When hcp metallic silver (under 1.5 GPa pressure) is calculated with DFT (PBEsol) (remark: without LO-TO splitting), the highest Γ-point phonon frequency is 179 cm^-1. We ran DFT (PBEsol) on Na2Te (Fm-3m) (remark: without LO-TO splitting) and found that its highest Γ-point phonon frequency is 157 cm^-1. We ran PET-OMat-S (machine-learned potential) on CoCuAl2 (Fm-3m) (remark: without LO-TO splitting) and found that its highest Γ-point phonon frequency is 312 cm^-1. When cubic titanium(IV) carbide (+3.38% shear, axes [110] and [001]) is calculated with DFT (r2SCAN) (remark: without LO-TO splitting), the highest Γ-point phonon frequency is 525 cm^-1. We ran DFT (PBE) on ZnGeN2 (R-3m) (-2.4% biaxial strain in the (0001) plane) (remark: without LO-TO splitting) and found that its highest Γ-point phonon frequency is 628 cm^-1. In experiments on unstrained ZnGeN2 (Pna21), the highest zone-centre phonon is 785.9 cm⁻¹ (single crystal, polarized micro-Raman). When B2NP (I-42d, tetragonal) is calculated with GFN1-xTB (tight binding) (remark: without LO-TO splitting), the highest Γ-point phonon frequency is 897 cm^-1. We ran DFT (PBEsol) on δ′-niobium(III) nitride (P6_3/mmc, hexagonal) (remark: without LO-TO splitting) and found that its highest Γ-point phonon frequency is 661 cm^-1. When AsB2Sb (P-4m2, tetragonal) (ε_biax = -2.25% in the (001) plane) is calculated with DFT (PBEsol) (remark: without LO-TO splitting), the highest Γ-point phonon frequency is 700 cm^-1. We ran PET-OMAD-S (machine-learned potential) on ordered Ga0.25Al0.75N (P-4m2, tetragonal) (remark: without LO-TO splitting) and found that its highest Γ-point phonon frequency is 803 cm^-1. When AgInSn (R3m, rhombohedral) is calculated with PET-MAD-S 1.6 (machine-learned potential) (remark: without LO-TO splitting), the highest Γ-point phonon frequency is 114 cm^-1. When CaMg2Sb2 (P-3m1, trigonal) is calculated with DFT (PBEsol) (remark: without LO-TO splitting), the highest Γ-point phonon frequency is 244 cm^-1. We ran DFT (PBEsol) on B2 MgLa (Pm-3m) (+2% uniaxial strain along [001], other dimensions held) (remark: without LO-TO splitting) and found that its highest Γ-point phonon frequency is 199 cm^-1. When SnGeSe4 (I-4) is calculated with PET-OMAD-S (machine-learned potential) (remark: without LO-TO splitting), the highest Γ-point phonon frequency is 274 cm^-1. We ran DFT (PBEsol) on Cs2HgO2 (I4/mmm, tetragonal) (remark: without LO-TO splitting) and found that its highest Γ-point phonon frequency is 610 cm^-1. We ran DFT (PBEsol) on ordered Ga0.5In0.5N (R-3m, rhombohedral) (remark: without LO-TO splitting) and found that its highest Γ-point phonon frequency is 562 cm^-1. When C2HfSi (R3m, rhombohedral) is calculated with DFT (PBEsol) (remark: without LO-TO splitting), the highest Γ-point phonon frequency is 782 cm^-1.